First-principles data

Task: estimate the GFN1-xTB (tight binding) result for Ti2NbMoS8 (C2/m, monoclinic) (+0.5% biaxial strain in the (100) plane).
Answer: electronic DOS in a window of about ±0.4 eV centered on the Fermi energy 0.933 states/eV per atom

Q: What does DFT (PBEsol) give for HfZrSi2 (P2_1/c, monoclinic)?
A: The electronic DOS in a window of about ±0.4 eV centered on the Fermi energy is 0.291 states/eV per atom.

In the lab, LaMn2Ge2 (I4/mmm) shows an ordered moment of 3 μB (for Mn, 2 K, neutron diffraction).
Q: What does DFT (PBE) give for LaMn2Ge2 (I4/mmm, tetragonal) (spins alternating (100) planes)?
A: The electronic DOS in a window of about ±0.4 eV centered on the Fermi energy is 0.652 states/eV per atom and the maximum atom-resolved spin moment is 3.402 Bohr magnetons.

Q: What does PBE+D3(BJ) give for Hf3VS8 (P2/m)?
A: The electronic DOS in a window of about ±0.4 eV centered on the Fermi energy is 0.291 states/eV per atom, the spin polarization around the Fermi energy is 76.40 % and the maximum atom-resolved spin moment is 1.054 Bohr magnetons.